First-principles data

With r2SCAN+D4, we obtain for MoSeS (space group P-3m1, No. 164) a compression modulus of 49 GPa.
With DFT (LDA), we obtain for B20 CoSi (space group P213) a compression modulus of 256 GPa. Experiment gives CoSi (P213) a bulk modulus of 207 GPa.
With r2SCAN+rVV10, we obtain for LaGeS3 (space group P21/c, No. 14) a compression modulus of 51 GPa.
With r2SCAN+rVV10, we obtain for ZrMoGe (space group Pnma, No. 62) a compression modulus of 183 GPa.
Calculations on TlSb(PO4)2 (space group P-3, No. 147) with r2SCAN+rVV10 yield a compression modulus of 38 GPa.
With r2SCAN+U, we obtain for Li3CrO4 (space group Pmn21, No. 31) a compression modulus of 70 GPa.
With r2SCAN+rVV10, we obtain for TiCu6Zn (space group C2/m, No. 12) a compression modulus of 160 GPa.
Calculations on YRh16Pt7 (space group Cm, No. 8) with DFT (r2SCAN) yield a compression modulus of 254 GPa.
Calculations on Sc4Bi2O (space group I4/mmm) with DFT (r2SCAN) yield a compression modulus of 80 GPa.
With r2SCAN+rVV10, we obtain for BiO(NO3) (space group Aem2) a compression modulus of 41 GPa.
Calculations on Ta4Nb3Pt (space group P4/mmm, No. 123) with DFT (r2SCAN) yield a compression modulus of 210 GPa.
Calculations on SrCaMgSi2O7 (space group P21) with r2SCAN+rVV10 yield a compression modulus of 97 GPa.